Computed values

RbV₂HS₂ (P4/mmm, tetragonal); DFT (r2SCAN); largest atomic moment: 1.64 μB; magnetisation: 0.00 T; lead of parallel spins over the best other order: -410 meV per magnetic atom
CsPt₂Se₂ (R-3m, rhombohedral); HSEsol; calculated least direct gap: 2.06 eV; density: 7.91 g/cm³; energy above competing phases: 82 meV/atom
RuInGa (Fdd2, orthorhombic); DFT (r2SCAN); formation energy: -0.17 eV/atom
Li₃DyS₃ (Pm, monoclinic), compare: mixture; RPBE against the same mixture relaxed again; energy in RPBE above the mixture of its competing phases: 21 meV per atom
La₂Ni₂O₅ (P4/mmm, tetragonal); DFT (r2SCAN); volume: 12.4 Å³/atom
La₅Te₄I₂ (R-3m, rhombohedral); vdW-DF3-opt2; net magnetic moment: 0.00 μB/atom
Rb₂Be₂PtSe₄ (C2/m, monoclinic); hybrid DFT (HSE06); calculated band gap: 2.43 eV
half-Heusler LiZnN; DFT (r2SCAN); formation energy: -0.38 eV/atom; vs experiment: formation enthalpy = -137 kJ/mol (powder, high-temperature oxide melt drop solution calorimetry)